| Crystal | Space group | Case | lab value | Functional | Result |
|---|---|---|---|---|---|
| Hf3S4Se2 | P-3m1 | +2% isotropic strain within the (0001) plane | - | PBE+D3(BJ) | a 3.710 Å; c lattice constant 17.45 Å; crystal density 6.559 g cm⁻³; avg. NN distance rNN 2.595 Å; shortest Se–neighbor distance in the first coordination shell 2.665 Å; longest Se–neighbour distance in the first coordination sphere 2.665 Å |
| Ba3Mn4Bi8 | P-1 | - | - | PBE | a 7.048 Å; lattice constant b 7.066 Å; c lattice constant 10.17 Å |
| half-Heusler MgAuSn | - | at 3 gigapascals | MgAuSn (F-43m) at ambient pressure: a = 6.41 Å (diffraction) | PBE | a 6.425 Å; crystal density 8.516 g cm⁻³; avg. NN distance rNN 2.782 Å; shortest Au–neighbor distance in the first coordination shell 2.782 Å; longest Au–neighbour distance in the first coordination sphere 2.782 Å; change in cell volume -3.891 % |
| InGaS3 | R3c | - | - | PBE | a 6.445 Å; c lattice constant 17.33 Å; crystal density 4.487 g cm⁻³; avg. NN distance rNN 2.436 Å; shortest Ga–neighbor distance in the first coordination shell 2.399 Å; longest Ga–neighbour distance in the first coordination sphere 2.669 Å |
| MgTa2O6 | P42/mnm | - | a = 4.713, c = 9.187 Å (trirutile) | PBE | a 4.774 Å; c lattice constant 9.253 Å; crystal density 7.594 g cm⁻³; avg. NN distance rNN 2.005 Å |
| BaFe2S3 | Cmcm | - | a = 8.784, b = 11.219, c = 5.286 Å (diffraction, on the paper's own axes) | PBEsol | a 8.590 Å; lattice constant b 10.38 Å; c lattice constant 5.107 Å; crystal density 5.037 g cm⁻³; avg. NN distance rNN 2.312 Å; shortest Ba–neighbor distance in the first coordination shell 3.193 Å |
| beta-silicon nitride | - | +0.75% isotropic strain within the (0001) plane | unstrained Si3N4 (β, P63/m): a = 7.61, c = 2.91 Å, density = 3.1 g/cm³ (ceramic, hot-pressed) | PBE | a 7.721 Å; c lattice constant 2.918 Å; crystal density 3.092 g cm⁻³; avg. NN distance rNN 1.752 Å; shortest Si–neighbor distance in the first coordination shell 1.752 Å; longest Si–neighbour distance in the first coordination sphere 1.757 Å |
| cadmium metavanadate (CdV2O6) | Fm-3m | - | CdV2O6 (C2/m): density = 4280 kg/m³, or 4.28 g/cm³ | PBE | a 7.490 Å; crystal density 4.905 g cm⁻³; avg. NN distance rNN 1.959 Å; shortest V–neighbor distance in the first coordination shell 1.872 Å; longest V–neighbour distance in the first coordination sphere 1.872 Å |
| Zn2In2O5 | P63/mmc | - | a = 3.376, c = 23.15 Å ((1,2)-type) | PBE | a 3.477 Å; c lattice constant 23.16 Å; crystal density 6.030 g cm⁻³; avg. NN distance rNN 2.043 Å |
| MoWS4 | P-6m2 | +0.5% biaxial strain in the (0001) plane | - | PBE+D3(BJ) | a 3.168 Å; c lattice constant 12.10 Å; crystal density 6.446 g cm⁻³; avg. NN distance rNN 2.407 Å; shortest W–neighbor distance in the first coordination shell 2.410 Å; longest W–neighbour distance in the first coordination sphere 2.410 Å |
| Sn2Mo2S7Se | P3m1 | +1.5% uniaxial strain parallel to [11-20] | - | PBE+D3(BJ) | a 3.369 Å; c lattice constant 24.06 Å; crystal density 5.094 g cm⁻³; avg. NN distance rNN 2.505 Å; shortest Mo–neighbor distance in the first coordination shell 2.448 Å; longest Mo–neighbour distance in the first coordination sphere 2.467 Å |
| La2YLuO6 | Pm | - | - | PBEsol | a 5.910 Å; lattice constant b 3.784 Å; c lattice constant 6.467 Å; crystal density 7.324 g cm⁻³; avg. NN distance rNN 2.269 Å; conventional unit cell angle β 91.20 deg |
| Ti2TaMoSi4 | Pmm2 | - | - | PBEsol | a 2.996 Å; lattice constant b 8.065 Å; c lattice constant 4.882 Å; crystal density 6.826 g cm⁻³; avg. NN distance rNN 2.595 Å |
| W3MoO12 | Pmmm | +0.5% uniaxial strain along [100] | - | PBE | a 3.843 Å; lattice constant b 5.406 Å; c lattice constant 10.81 Å; crystal density 6.206 g cm⁻³; avg. NN distance rNN 1.913 Å; shortest O–neighbor distance in the first coordination shell 1.906 Å |
| ordered Mg0.5Zn0.5O | P3m1 | +0.5% isotropic strain within the (0001) plane | - | LDA | a 3.248 Å; c lattice constant 5.038 Å; crystal density 4.391 g cm⁻³; avg. NN distance rNN 1.955 Å; shortest Zn–neighbor distance in the first coordination shell 1.961 Å; longest Zn–neighbour distance in the first coordination sphere 1.962 Å |
| La3AgSiS7 | P63 | -1% biaxial strain in the (0001) plane | unstrained La3AgSiS7 (hexagonal, P63): a = 10.421 Å | PBE | a 10.38 Å; c lattice constant 5.885 Å; crystal density 4.695 g cm⁻³; avg. NN distance rNN 2.435 Å; shortest La–neighbor distance in the first coordination shell 2.913 Å; longest La–neighbour distance in the first coordination sphere 3.727 Å |
| defect chalcopyrite HgAl2Te4 | - | at 4 gigapascals | HgAl2Te4 (defect chalcopyrite, I-4) at ambient pressure: a = 6.004, c = 12.11 Å (298 K, structure assignment uncertain), density = 5.81 g/cm³ (structure assignment marked uncertain) | PBEsol | a 5.900 Å; c lattice constant 11.50 Å; crystal density 6.347 g cm⁻³; avg. NN distance rNN 2.613 Å; shortest Te–neighbor distance in the first coordination shell 2.585 Å; longest Te–neighbour distance in the first coordination sphere 2.759 Å |
| Sr4RhSbO8 | C2/m | +1.5% uniaxial strain along [010] | - | PBEsol | a 13.05 Å; lattice constant b 4.062 Å; c lattice constant 7.884 Å; crystal density 5.864 g cm⁻³; avg. NN distance rNN 2.122 Å; shortest Sb–neighbor distance in the first coordination shell 1.971 Å |
| TiNbGa2 | Pmmm | - | - | LDA | a 2.788 Å; lattice constant b 3.921 Å; c lattice constant 5.543 Å; crystal density 7.680 g cm⁻³; avg. NN distance rNN 2.738 Å; shortest Ga–neighbor distance in the first coordination shell 2.710 Å |
| TiCo6Ge6 | P6/mmm | -4.5% biaxial strain in the (0001) plane | - | PBEsol | a 4.738 Å; c lattice constant 7.847 Å; crystal density 9.113 g cm⁻³; avg. NN distance rNN 2.409 Å; shortest Co–neighbor distance in the first coordination shell 2.369 Å; longest Co–neighbour distance in the first coordination sphere 2.462 Å |
| Na5PF2 | P4/mmm | - | - | r²SCAN+D3(BJ) | a 4.523 Å; c lattice constant 7.735 Å; crystal density 1.930 g cm⁻³; avg. NN distance rNN 2.356 Å; shortest Na–neighbor distance in the first coordination shell 2.247 Å; longest Na–neighbour distance in the first coordination sphere 2.299 Å |
| Fe3In2 | R-3m | +0.5% isotropic strain within the (0001) plane | - | PBEsol | a 5.244 Å; c lattice constant 19.35 Å; crystal density 8.585 g cm⁻³; avg. NN distance rNN 2.531 Å; shortest Fe–neighbor distance in the first coordination shell 2.429 Å; longest Fe–neighbour distance in the first coordination sphere 2.798 Å |
| ordered Ga0.75Al0.25N | P3m1 | +1% isotropic strain within the (0001) plane | - | PBEsol | a 3.196 Å; c lattice constant 10.23 Å; crystal density 5.360 g cm⁻³; avg. NN distance rNN 1.935 Å; shortest Ga–neighbor distance in the first coordination shell 1.949 Å; longest Ga–neighbour distance in the first coordination sphere 1.962 Å |
| ScTaO4 | P-4m2 | - | - | PBEsol | a 3.484 Å; c lattice constant 5.134 Å; crystal density 7.726 g cm⁻³; avg. NN distance rNN 2.015 Å; shortest Ta–neighbor distance in the first coordination shell 1.979 Å; longest Ta–neighbour distance in the first coordination sphere 1.979 Å |